Simulation summary

[r²SCAN] BaCeO3 [R-3, No. 148]: volume per atom = 18.5 Å³/atom [experiment: BaCeO3 (Pnma): volume 17.11 Å³/atom (diffraction)]
[r2SCAN+U] FeO4P [P63, No. 173]: volume per atom = 20.7 Å³/atom [experiment: FeO4P (P3121): volume 13.73 Å³/atom (diffraction)]